We ran vdW-DF-cx on AlCo₃Y₂ in R3̄m, rhombohedral and found that its average volume per atom is 16 A^3/atom.

We ran r2SCAN meta-GGA on MnZnO₃ in R3̄, rhombohedral (remark: without LO-TO splitting) and found that its highest Γ-point phonon frequency is 688 cm-1.

When GaBiAg₂Se₄ in I4̄, tetragonal is calculated with HSE06 hybrid DFT (remark: without LO-TO splitting), the highest Γ-point phonon frequency is 224 cm-1.

When PbBa₂O₄ in Pbam, orthorhombic is calculated with WC (remark: doubtful: it includes the strain energy of another functional's geometry), the E_form is -2.0 eV per atom.

We ran DD-RSH-CAM on MgCd3Zn2Se6 in P1 and found that its calculated band-gap energy is 2.6 eV.

We ran DFT (PBEsol) on SnInPd in Ima2, orthorhombic and found that its average volume per atom is 20 A^3/atom.

When PbSnSe2 in R3m is calculated with HSE06 hybrid DFT, the calculated minimum direct band gap is 1.333 eV.

We ran DFT (PBEsol) on SnTi₆Sb₂ in P6̄2m, hexagonal and found that its lowest zone-center optical phonon frequency (negative if imaginary) is 79.57 cm-1.

When VHfGe₄ in C2/m, monoclinic is calculated with PET-OMat-S (machine-learned potential), the average volume per atom is 17 A^3/atom.

We ran r2SCAN meta-GGA on Zr₂MgO₅ in Cmcm, orthorhombic and found that its CBM effective mass is 1.58 mₑ.

We ran DFT (PBEsol) on CdSe in R3m and found that its average volume per atom is 28 A^3/atom. As measured, CdSe (P63mc) has a volume of 28.05 Å³/atom (diffraction).

We ran DFT-LDA on Ca2AgO6I in R3 (remark: doubtful: it includes the strain energy of another functional's geometry) and found that its E_form is -1.9 eV per atom.